Simulation summary

* Li₂CdTe₂ [P2₁/m], at 1.5 GPa: r²SCAN+rVV10 hole mass (harmonic mean over directions) 0.416 m_e
* Cu₂TeI₆ [R3̄]: PET-MAD-S 1.6+D3(BJ) (machine-learned potential) bulk modulus 16 GPa
* HfNiSi3 [P2/m], +1.6% biaxial strain in the (100) plane: vdW-DF-cx density of states within about 0.2 eV of the Fermi level 0.204 states/eV per atom
* orthorhombic yttrium orthochromite: DFT-PBEsol (remark: not the ground state) hole mass (harmonic mean over directions) 2.157 m_e, largest spin moment on one atom 2.728 μB; vs measured: ordered moment 2.45 μB (orthorhombic perovskite, for Cr, 12 K, neutron powder diffraction)
* Ba₂NiCu₃Si₂ [P3m1]: r²SCAN+rVV10 formation energy -0.3 eV/atom
* SnSiO₄ [Cmmm]: DFT (LDA) elastic Debye temperature 734.5 K
* Pb₂MoWO₈ [I4̄], on the lattice of Ba2MoWO8: DFT-PBEsol hole mass (harmonic mean over directions) 1.747 m_e
* LuAuSi [P-6m2], +2.25% uniaxial strain along [0001]: vdW-DF-cx density of states within about 0.2 eV of the Fermi level 0.333 states/eV per atom
* orthorhombic tin(II) selenide [Pnma]: r²SCAN+rVV10 volume 27 Å³/atom; vs measured: SnSe (Fm-3m): volume 27.27 Å³/atom (diffraction)
* L21 AuAgZn₂: PBEsol+SOC volume 15 Å³/atom; vs measured: volume 15.60 Å³/atom (diffraction)
* KLaTi₂O₆ [C2/m]: HSE06+BSE (remark: doubtful) binding energy of the lowest direct exciton 1.264 eV, energy of the lowest bright exciton 3.919 eV, refractive index at 589 nm with excitons 1.978
* FeNb₂S₆ [Cm], Cm order with 56% unlike pairs: r²SCAN+D3(BJ) density 4.376 g/cm³, mean distance to the nearest neighbour 2.356 Å, lattice constant a 12.21 Å, lattice constant b 9.796 Å, lattice constant c 5.578 Å, β of the conventional cell 99.12 °
* TiSeO [P31]: DFT-r2SCAN mean electron effective mass 1.53 m_e
* Y₂TiNiSi₂ [P4̄m2]: RPA@PBEsol (remark: doubtful: it includes the strain energy of another functional's geometry) formation energy -0.7 eV/atom
* Rb₂CoF₆ [Fm3̄m]: DFT-PBEsol net magnetic moment 0.1 μB/atom
* Sc8Si4TeSe3 [R-3m]: GAM bulk modulus 69 GPa
* B₆O (hexaboron monoxide) [R3̄m]: DFT-PBEsol formation energy -0.7 eV/atom
* UPt₂Sn [P6₃/mmc]: DFT-PBEsol volume 21 Å³/atom
* SiSb₂Te₄ [R3̄m], R-3m order with 20% unlike pairs: r²SCAN+rVV10 volume 30 Å³/atom
* ScCr₄C₄ [I4/m], +1% uniaxial strain along [110]: PET-OMat-S (machine-learned potential) volume 10 Å³/atom
* La₅Ag₄Si [P4/mmm]: DFT-r2SCAN density of states within about 0.2 eV of the Fermi level 0.829 states/eV per atom
* RbRaF₆ [P3]: DFT-PBEsol energy relative to the Pm-3 order -104.6 meV/atom
* GeBi₄S₇ [Cm]: r²SCAN+rVV10 formation energy -0.4 eV/atom
* L12 Pt₃Al, +0.8% biaxial strain in the (110) plane: LAK density of states within about 0.2 eV of the Fermi level 0.693 states/eV per atom, mean Fermi velocity 3.869 10⁵ m/s, energy relative to the unstrained cell 2.074 meV/atom, mean in-plane stress, positive in tension 2.757 GPa